Computed values

| formula | space group | system | theory | remark | result | observed |
|---|---|---|---|---|---|---|
| Ca2Mg3Ir | P6_3/mmc, hexagonal | (10-10) slab, 10.2 Å film | hybrid DFT (HSE06) | - | computed bandgap 0.00 eV | - |
| LaBiAl2O6 | R3, rhombohedral | substitutional titanium impurity at the bismuth site, 1 in 4 | SOGGA11-X | doubtful | computed width of the largest electronic gap close to EF 5.917 eV | - |
| Zr2RhPt3Si4 | P-4m2, tetragonal | neutral missing rhodium atom, 40-atom cell | vdW-DF | - | density of states within about 0.4 eV of the Fermi energy 0.306 states/eV per atom | - |
| Ga4Al4P7As | R3m | neutral Al-on-Ga antisite (site 3 of 4), 48-atom cell | DFT (r2SCAN) | - | average nearest-neighbor outward relaxation at the defect site 0.002 angstrom; displacement d_max of the most displaced host atom 0.004 angstrom | - |
| SFRO | I4/m, tetragonal | (100) slab, 8.3 Å film | DFT (PBEsol) | doubtful | vacuum work function 3.99 eV | - |
| Al2PSb | I-42d, tetragonal | (110) slab, 10.3 Å film | PET-OMat-S (machine-learned potential) | - | surface energy per unit area 0.68 J/m^2 | - |
| LiSnBr3 | P2_1/m, monoclinic | (010) slab, 4.3 Å film | HISS | - | computed bandgap 4.48 eV | - |
| cobalt distannide | - | film with its surfaces parallel to the (100) planes, about 13 Å thick, with Ge for the outermost Sn | HSE12s | - | density of states within about 0.2 eV of the Fermi energy 0.423 states/eV per atom | - |
| Sb2STe2 | Cm, monoclinic | substitutional selenium impurity at the sulfur site (3-fold site), 1 in 6 | SevenNet-0+D3(BJ) (machine-learned potential) | - | substitutional energy 0.01 eV | - |
| BaPdRhGe2 | I-4m2, tetragonal | - | r2SCAN+SOC | - | density of states within about 0.4 eV of the Fermi energy 0.571 states/eV per atom | - |
| molybdenum mononitride | P6_3/mmc, hexagonal | neutral missing molybdenum atom (site 1 of 2), 32-atom cell, N-rich | DFT (LDA) | doubtful: it includes the strain energy of another functional's geometry | ΔEf 0.38 eV | - |
| Fr2NiCl6 | Fm-3m | (110) surface, 14.5 Å film | hybrid DFT (HSE06) | - | computed bandgap 2.00 eV | - |
| Sc6Sb5Se | C2/m, monoclinic | neutral missing scandium atom (site 1 of 2), 36-atom cell | DFT (PBEsol) | - | density of states within about 0.4 eV of the Fermi energy 0.292 states/eV per atom | - |
| Pd3ZnO6 | Cmmm, orthorhombic | neutral zinc self-interstitial, 40-atom cell, from the pure elements | r2SCAN+D3(BJ) | - | ΔEf 1.09 eV | - |
| Sr6TiO8 | Fm-3m, cubic | substitutional scandium impurity at the strontium site, 1 in 12 | vdW-DF-cx | doubtful | cell spin magnetic moment 0.139 Bohr magnetons; largest local magnetic moment (spin contribution) 0.073 Bohr magnetons | - |
| CoAuCuSn3 | P-3m1, trigonal | (10-10) slab, 3.5 Å film | DFT (r2SCAN) | - | density of states within about 0.2 eV of the Fermi energy 0.611 states/eV per atom | - |
| TiRuIrSn | I-4m2 | neutral Ru-on-Sn antisite, 32-atom cell, from the pure elements | r2SCAN-L | doubtful: it includes the strain energy of another functional's geometry | ΔEf 1.05 eV | - |
| Sr2NiTaO6 | I4/m, tetragonal | neutral tantalum-on-strontium antisite defect, 40-atom cell | DFT (PBEsol) | - | density of states within about 0.4 eV of the Fermi energy 0.241 states/eV per atom; spin polarization near the Fermi level 23.37 %; cell spin magnetic moment 7 Bohr magnetons; largest local magnetic moment (spin contribution) 1.355 Bohr magnetons | - |
| Zr3Fe2Cu | P4/mmm, tetragonal | (110) slab, 4.4 Å film | DFT (LDA) | doubtful | density of states within about 0.2 eV of the Fermi energy 0.938 states/eV per atom | - |
| defect wurtzite HC2N3 | - | (110) slab, 3.9 Å film | hybrid DFT (HSE06) | - | extent of the slab's atomic coordinates along the surface normal 2.918 angstrom; minimum interatomic distance 1.018 angstrom | - |
| In5GaF8 | I-4, tetragonal | neutral gallium-on-indium antisite defect (8-fold site), 28-atom cell | DFT (r2SCAN) | - | computed width of the largest electronic gap close to EF 2.656 eV; computed E_LUMO − E_HOMO 2.656 eV | - |
| Ti4GaAlN2 | P-6m2 | neutral Al vacancy, 32-atom cell | DFT (PBEsol) | - | density of states within about 0.4 eV of the Fermi energy 0.535 states/eV per atom | - |
| Zr2Co6B | Fm-3m, cubic | neutral missing boron atom, 36-atom cell | DFT (r2SCAN) | - | density of states within about 0.4 eV of the Fermi energy 0.577 states/eV per atom; spin polarization near the Fermi level -73.70 %; cell spin magnetic moment 13.88 Bohr magnetons; largest local magnetic moment (spin contribution) 1.010 Bohr magnetons | - |
| SnSi3 | Pmmn, orthorhombic | (100) slab, 12.1 Å film, hydrogen-capped | hybrid DFT (HSE06) | - | computed minimum direct energy gap 1.620 eV | - |
| Mg2FeO4 | I4_1/amd, tetragonal | - | DFT (r2SCAN) | - | unit-cell parameter a 5.876 angstrom; cell parameter along the c axis 8.336 angstrom | - |
| Sc4SiTe3 | I4/mmm, tetragonal | (100) slab, 5.7 Å film | DFT (r2SCAN) | - | vacuum work function 3.64 eV | - |
| hawleyite (cadmium sulfide) | - | substitutional silicon impurity at the sulfur site, 1 in 16 | OFR2 | - | cell spin magnetic moment 2 Bohr magnetons; largest local magnetic moment (spin contribution) 0.361 Bohr magnetons | - |
| Au2Ag3 | I4/mmm, tetragonal | substitutional zinc impurity at the silver site (next to 4 Ag and 8 Au), 1 in 15 | DFT (r2SCAN) | - | substitutional energy -0.23 eV | - |
| ScHfAu4 | C2/m, monoclinic | - | DFT (PBEsol) | - | volume 17.9 A^3/atom | - |
| zinc-blende mercury telluride | - | substitutional calcium impurity at the mercury site, 1 in 16 | hybrid DFT (HSE06) | - | computed width of the largest electronic gap close to EF 0.260 eV; computed E_LUMO − E_HOMO 0.260 eV | undoped HgTe (F-43m): band gap = 0 eV (a semimetal, at an unstated temperature) |
| Li2YO6I | R-3, rhombohedral | - | DFT (r2SCAN) | - | volume 11.6 A^3/atom | - |
| SnGe4Si | Pm, monoclinic | substitutional antimony impurity at the tin site (next to 3 Ge and 1 Si), 1 in 4 | PET-MAD-S 1.6 (machine-learned potential) | - | substitutional energy 0.36 eV | - |